Within r²SCAN, rhombohedral Zr3TaN2 (zirconium tantalum nitride) [R-3m] is found to have a B0 of 195 GPa. Within r²SCAN, PrMg2Rh [Cmcm] is found to have a B0 of 62 GPa. Within r2SCAN+U, CaFe2O4 [Pnma] is found to have a B0 of 179 GPa. In the lab, it shows a bulk modulus of 181 GPa (synchrotron powder diffraction in a diamond anvil cell). Within r²SCAN, tetragonal BaU2O7 (barium uranium oxide) [I41/amd] is found to have a B0 of 80 GPa. Within r2SCAN+rVV10, tetragonal intermetallic Pt2ZnGa [P4/mmm] is found to have a B0 of 209 GPa. Within PBEsol, monoclinic Ta2NiAs (tantalum nickel arsenide) [P21/m] is found to have a B0 of 228 GPa. double perovskite TaInBa2O6 was studied in r2SCAN+rVV10, where its B0 equals 165 GPa. Within r²SCAN, hexagonal intermetallic HoMn2 [P63/mmc] is found to have a B0 of 57 GPa. double perovskite IrZnNd2O6 was studied in r²SCAN, where its B0 equals 182 GPa. Within r2SCAN+rVV10, monoclinic Rh2InAs (rhodium indium arsenide) [P21] is found to have a B0 of 127 GPa. Within r²SCAN, hexagonal intermetallic ZrMn6GaSn5 [P-6m2] is found to have a B0 of 70 GPa. Within r²SCAN, monoclinic Zr2Ta2C3 (zirconium tantalum carbide) [C2/m] is found to have a B0 of 226 GPa. Within r2SCAN+rVV10, triclinic Mg4CoNi2C5 (magnesium cobalt nickel carbide) [P-1] is found to have a B0 of 101 GPa. Within r²SCAN, tetragonal GdAgTe2 (gadolinium silver telluride) [P-421m] is found to have a B0 of 43 GPa. Within r²SCAN, rhombohedral TlBiTe2 (thallium bismuth telluride) [R-3m] is found to have a B0 of 32 GPa. Within r2SCAN+rVV10, Na3NdBr6 [R3] is found to have a B0 of 21 GPa.